{"compound": "MgAg2In", "space_group": "Fm-3m", "method": "DFT (PBEsol)", "lattice constant a [Å]": 6.637, "density [g/cm³]": 8.061, "mean distance to the nearest neighbour [Å]": 2.874}
{"compound": "GaAlAs2", "space_group": "P3m1", "system": "external pressure of 1 GPa", "method": "DFT (PBE)", "lattice constant a [Å]": 4.028, "lattice constant c [Å]": 13.25, "density [g/cm³]": 4.396, "mean distance to the nearest neighbour [Å]": 2.470, "shortest distance from Al to its first shell of neighbours [Å]": 2.466, "longest distance from Al to its first shell of neighbours [Å]": 2.479}
{"compound": "TiTaRu2", "space_group": "P4/mmm", "system": "external pressure of 2 GPa", "method": "DFT (PBEsol)", "lattice constant a [Å]": 3.064, "lattice constant c [Å]": 6.234, "density [g/cm³]": 12.22, "mean distance to the nearest neighbour [Å]": 2.652, "shortest distance from Ru to its first shell of neighbours [Å]": 2.635, "longest distance from Ru to its first shell of neighbours [Å]": 3.237}
{"compound": "As2Te3", "space_group": "C2/m", "method": "PBE+D3(BJ)", "lattice constant a [Å]": 14.08, "lattice constant b [Å]": 4.034, "lattice constant c [Å]": 9.726, "density [g/cm³]": 6.444, "mean distance to the nearest neighbour [Å]": 2.746, "β of the conventional cell [°]": 96.23, "lab value": "a = 14.4 Å (300 K, on the paper's own axes), density 6 g/cm³ (300 K)"}
{"compound": "MoVSn2Se8", "space_group": "P2/m", "system": "at 2 GPa", "method": "rev-vdW-DF2", "lattice constant a [Å]": 6.791, "lattice constant b [Å]": 3.525, "lattice constant c [Å]": 11.17, "density [g/cm³]": 6.319, "mean distance to the nearest neighbour [Å]": 2.548, "shortest distance from V to its first shell of neighbours [Å]": 2.464}
{"compound": "Na2NiSn3", "space_group": "P6_3/mmc", "method": "DFT (PBE)", "lattice constant a [Å]": 9.408, "lattice constant c [Å]": 7.698}
{"compound": "Fe8Co5Ni3", "space_group": "P2/m", "method": "DFT (PBE)", "lattice constant a [Å]": 6.128, "lattice constant b [Å]": 3.069, "lattice constant c [Å]": 9.849, "density [g/cm³]": 8.293, "mean distance to the nearest neighbour [Å]": 2.457, "β of the conventional cell [°]": 97.33}
{"compound": "Ta3C2Si", "space_group": "P6_3/mmc", "method": "r2SCAN meta-GGA", "lattice constant a [Å]": 3.160, "lattice constant c [Å]": 17.75, "density [g/cm³]": 12.87, "mean distance to the nearest neighbour [Å]": 2.279, "shortest distance from C to its first shell of neighbours [Å]": 2.198, "longest distance from C to its first shell of neighbours [Å]": 2.236}
{"compound": "HfTiS2Se2", "system": "nanosheet, +1% uniaxial strain along the shortest lattice vector", "method": "r2SCAN meta-GGA", "lattice constant a [Å]": 3.646, "lattice constant b [Å]": 6.225, "mean distance to the nearest neighbour [Å]": 2.506, "height between the outermost atoms [Å]": 2.968, "shortest distance from S to its first shell of neighbours [Å]": 2.454, "longest distance from S to its first shell of neighbours [Å]": 2.512}
{"compound": "TiIrO4", "space_group": "Pmmm", "system": "under uniaxial strain of -1% in the [010] direction", "method": "DFT (PBE)", "lattice constant a [Å]": 3.099, "lattice constant b [Å]": 6.392, "lattice constant c [Å]": 6.534, "density [g/cm³]": 7.802, "mean distance to the nearest neighbour [Å]": 1.971, "shortest distance from O to its first shell of neighbours [Å]": 1.947}
{"compound": "AsF5", "space_group": "I4/m", "system": "-0.5% (001) biaxial strain", "method": "rev-vdW-DF2", "remark": "doubtful", "lattice constant a [Å]": 6.411, "mean distance to the nearest neighbour [Å]": 1.775, "shortest distance from F to its first shell of neighbours [Å]": 1.742}
{"compound": "Ba3B2N4", "space_group": "P212121", "system": "+2.4% biaxial strain in the (001) plane", "method": "DFT (PBEsol)", "lattice constant a [Å]": 4.308, "lattice constant b [Å]": 11.23, "lattice constant c [Å]": 14.26, "density [g/cm³]": 4.714, "mean distance to the nearest neighbour [Å]": 1.816, "shortest distance from B to its first shell of neighbours [Å]": 1.345, "lab value": "Ba3B2N4 (P212121): a = 4.247, b = 11.056, c = 14.757 Å (diffraction, on the paper's own axes)"}
{"compound": "YFe3", "space_group": "R-3m", "method": "DFT (PBEsol)", "lattice constant a [Å]": 4.981, "lattice constant c [Å]": 23.82, "density [g/cm³]": 7.487, "mean distance to the nearest neighbour [Å]": 2.524, "shortest distance from Y to its first shell of neighbours [Å]": 2.876, "longest distance from Y to its first shell of neighbours [Å]": 3.381, "lab value": "a = 5.133, c = 24.6 Å (PuNi3 type)"}
{"compound": "Ti7CN6", "space_group": "R-3m", "system": "under uniaxial strain of +2.4% in the [0001] direction", "method": "DFT (PBE)", "lattice constant a [Å]": 2.996, "lattice constant c [Å]": 52.92, "density [g/cm³]": 5.220, "mean distance to the nearest neighbour [Å]": 2.134, "shortest distance from N to its first shell of neighbours [Å]": 2.132, "longest distance from N to its first shell of neighbours [Å]": 2.169}
{"compound": "VSe", "space_group": "Fm-3m", "system": "initial structure: rock salt", "method": "DFT (PBEsol)", "remark": "not the ground state", "lattice constant a [Å]": 5.208, "density [g/cm³]": 6.110, "mean distance to the nearest neighbour [Å]": 2.604, "shortest distance from V to another atom [Å]": 2.604}
{"compound": "LiScO2", "space_group": "I41/amd", "method": "DFT (PBEsol)", "lattice constant a [Å]": 4.176, "lattice constant c [Å]": 9.214, "density [g/cm³]": 3.468, "mean distance to the nearest neighbour [Å]": 2.096, "lab value": "a = 4.182, c = 9.318 Å (tetragonal, α-LiFeO2 type, X-ray diffraction)"}
{"compound": "Fe3AsO7", "space_group": "R3m", "system": "AFM, alternating (0001) planes", "method": "DFT (PBE)", "lattice constant a [Å]": 8.204, "lattice constant c [Å]": 7.013, "density [g/cm³]": 4.320, "mean distance to the nearest neighbour [Å]": 1.803}
{"compound": "Cu2CoSnS4", "space_group": "Fmm2", "method": "DFT (PBEsol)", "lattice constant a [Å]": 7.538, "lattice constant b [Å]": 7.567, "lattice constant c [Å]": 10.49, "density [g/cm³]": 4.807, "mean distance to the nearest neighbour [Å]": 2.255, "shortest distance from Co to its first shell of neighbours [Å]": 2.207, "lab value": "Cu2CoSnS4 (tetragonal, I-42m): density 4.56 g/cm³ (calculated from lattice parameters, X-ray)"}
{"compound": "WMoSe4", "system": "nanosheet, +0.75% uniaxial strain along the shortest lattice vector", "method": "DFT (PBEsol)", "lattice constant a [Å]": 3.293, "lattice constant b [Å]": 5.656, "mean distance to the nearest neighbour [Å]": 2.517, "height between the outermost atoms [Å]": 3.328, "shortest distance from W to its first shell of neighbours [Å]": 2.515, "longest distance from W to its first shell of neighbours [Å]": 2.525}
{"compound": "cubic CsPbCl3", "space_group": "Pm-3m", "system": "+0.8% biaxial strain in the (111) plane", "method": "DFT (PBEsol)", "lattice constant a [Å]": 5.623, "density [g/cm³]": 4.172, "mean distance to the nearest neighbour [Å]": 3.039, "shortest distance from Cl to its first shell of neighbours [Å]": 2.811, "longest distance from Cl to its first shell of neighbours [Å]": 2.811, "strain normal to the (111) plane [%]": -1.106, "lab value": "unstrained CsPbCl3 (cubic perovskite, Pm-3m): a = 5.61 Å, density 4.168 g/cm³ (323 K, X-ray density)"}
{"compound": "Fe3Ni2", "space_group": "Fmmm", "system": "-0.5% (001) biaxial strain", "method": "DFT (PBEsol)", "lattice constant a [Å]": 3.028, "lattice constant b [Å]": 3.739, "lattice constant c [Å]": 18.99, "density [g/cm³]": 8.801, "mean distance to the nearest neighbour [Å]": 2.399, "shortest distance from Fe to its first shell of neighbours [Å]": 2.400}
{"compound": "KCuH3", "space_group": "I4/mcm", "method": "DFT (PBEsol)", "lattice constant a [Å]": 5.660, "lattice constant c [Å]": 6.947, "density [g/cm³]": 3.154, "shortest distance from K to its first shell of neighbours [Å]": 2.684, "longest distance from K to its first shell of neighbours [Å]": 2.830}
{"compound": "shandite-type Ni3Sn2S2", "space_group": "R-3m", "system": "+3% (11-20) biaxial strain", "method": "DFT (PBEsol)", "lattice constant a [Å]": 5.509, "lattice constant c [Å]": 13.43, "density [g/cm³]": 6.940, "mean distance to the nearest neighbour [Å]": 2.318, "shortest distance from S to its first shell of neighbours [Å]": 2.171, "longest distance from S to its first shell of neighbours [Å]": 2.182, "lab value": "unstrained Ni3Sn2S2 (rhombohedral, R-3m): density 6.97 g/cm³ (calculated from X-ray cell); unstrained Ni3Sn2S2 (shandite, rhombohedral, R-3m): a = 5.468, c = 13.192 Å (293 K, hexagonal setting, powder XRD)"}
{"compound": "AlBNP", "space_group": "Pmm2", "method": "r2SCAN+rVV10", "lattice constant a [Å]": 3.222, "lattice constant b [Å]": 7.201, "lattice constant c [Å]": 5.643, "density [g/cm³]": 2.100, "mean distance to the nearest neighbour [Å]": 1.758}